Computed values

Calculations on CoNiIn2 (P4/mmm) with PET-OMat-S (machine-learned potential) yield a bulk modulus K of 115 GPa.
With r2SCAN+rVV10, we obtain for Cd5SSe3Te (R3m) a formation energy of -0.68 eV per atom.
Calculations on In2STe2 (I4_1md) with DFT-PBEsol (remark: doubtful) yield an ε∞ (isotropic average) of 6.559 and a static refractive index n(0) averaged over directions of 2.561.
Calculations on YCuAl5 (P4/mmm) with HSEsol yield a calculated energy band gap of 0.00 eV.
Calculations on K3VO8 (I-42m) with r2SCAN+D3(BJ) yield an ε∞ (isotropic average) of 2.841 and a static refractive index n(0) averaged over directions of 1.686.
Calculations on BaSrNb2O6 (Fm-3m) (at 7.5 GPa) with DFT-HSE06 yield an average volume per atom of 12.8 A^3/atom.
Calculations on Cs2CdS2 (Ibam) with DFT-r2SCAN (remark: without LO-TO splitting) yield a highest phonon wavenumber at q = 0 (without LO–TO splitting) of 269 cm⁻¹.
With PET-MAD-S 1.6 (machine-learned potential), we obtain for Mg2AsP7 (P1) ((001) biaxial strain, ε = -2%) (remark: without LO-TO splitting) a highest phonon wavenumber at q = 0 (without LO–TO splitting) of 462 cm⁻¹.
With DFT-PBEsol, we obtain for Ta6Cr2FeCo3 (Immm) an average volume per atom of 14.1 A^3/atom.
Experimentally, GdPd2In (Fm-3m) has a volume of 19.27 Å³/atom (diffraction). With DFT-PBEsol, we obtain for GdPd2In (Immm) an average volume per atom of 19.1 A^3/atom.
With HSE06+D3(BJ), we obtain for ZrTaSnTe6 (P3m1) a bulk modulus K of 42 GPa.
Calculations on InGa2BAs4 (Cm) with DFT-r2SCAN yield an average volume per atom of 21.6 A^3/atom.
With DFT-PBEsol, we obtain for BaCdLa2O5 (Immm) (keeping the BaMgLa2O5 lattice) a lowest optical phonon frequency at Γ (imaginary shown as negative) of -226.5 cm⁻¹, an ε∞ (isotropic average) of 4.911 and a static refractive index n(0) averaged over directions of 2.216.
With MACE-MPA-0 (machine-learned potential), we obtain for SrRuO3 (I4/mcm) (-2% uniaxial strain along [001]) an E(ε) − E(0) of 1.948 meV/atom and a uniaxial stress σ (positive in tension) of -2.558 GPa.
With DFT-r2SCAN, we obtain for MoCu2 (Fd-3m) (remark: doubtful: two programs disagree under PBEsol) a product of resistivity and electron mean free path, averaged over directions of 9.066 10⁻¹⁶ Ω m².
With rev-vdW-DF2, we obtain for ZrSn3S3Se5 (P3m1) a directional harmonic mean hole mass ⟨1/mh*⟩⁻¹ of 0.586 m_0.
With DFT (LDA), we obtain for Ti3SnO8 (C222) an average volume per atom of 11.8 A^3/atom.
With vdW-DF3-opt1, we obtain for Sn2SSeTe2 (C2) an average volume per atom of 30.2 A^3/atom.
Calculations on Sc5AlN6 (Cmmm) with DFT-r2SCAN yield a calculated energy band gap of 0.55 eV.
As measured, WN2 (hexagonal) has a density of 7700 kg/m³. Calculations on WN2 (P-6m2) with DFT-r2SCAN yield a lattice parameter a of 2.910 Å, a length of lattice vector c of 3.893 Å, a ρ_calc of 12.32 g/cm^3, a nearest-neighbor distance averaged over all atoms of 1.640 Å, a minimum distance from W to its nearest neighbors of 2.087 Å and a largest W–ligand distance in the first coordination shell of 2.087 Å.
With PET-OMAD-S (machine-learned potential), we obtain for SnSi3 (P3m1) ((0001) biaxial strain, ε = +1.5%) an average volume per atom of 23.8 A^3/atom.
With DFT-PBEsol, we obtain for NbNi2Si3 (Cm) (remark: doubtful: it relaxed to a cell whose proportions differ from the given one's by over 8%) an average volume per atom of 13.9 A^3/atom.
Calculations on Ti3Se4Te2 (P3m1) with r2SCAN+D3(BJ) yield a lowest optical phonon frequency at Γ (imaginary shown as negative) of 22.48 cm⁻¹.
With SOGGA, we obtain for Fe2Ga (I4/mcm) a net magnetization of 1.52 Bohr magnetons per atom.
With MACE-MPA-0 (machine-learned potential), we obtain for Cd4Hg2S4TeSe (P1) (+3% biaxial strain in the (001) plane) an E(ε) − E(0) of 10.90 meV/atom and an average of the two in-plane principal stresses (tension taken as positive) of 2.023 GPa.
With DFT-r2SCAN, we obtain for TaNbMo8 (Cmmm) a lattice parameter a of 4.491 Å, a b-axis lattice constant of 15.94 Å, a length of lattice vector c of 4.492 Å, a ρ_calc of 10.76 g/cm^3, a nearest-neighbor distance averaged over all atoms of 2.730 Å and a minimum distance from Nb to its nearest neighbors of 2.786 Å.
Calculations on Li4CuNCl2 (Immm) with AM05 yield an average volume per atom of 15.8 A^3/atom.
Calculations on Ba3Zr2SnO9 (P-3m1) with DFT-r2SCAN yield a formation energy of -3.24 eV per atom.
Calculations on TaVSn (Imma) with LAK yield an average volume per atom of 18.1 A^3/atom.
With MS-B86bl, we obtain for Hf2NbC3 (P-3m1) a density of states within about 0.2 eV of the Fermi energy of 0.252 states/eV per atom.
Calculations on monoclinic AlNbO4 (uniaxial strain ∥ [010]: +3%, transverse dimensions constant) with DFT-PBEsol yield a calculated lowest direct band-gap energy E_dir of 3.722 eV.
With TASK, we obtain for Na2Sc2S3Te (C2) a calculated energy band gap of 3.24 eV.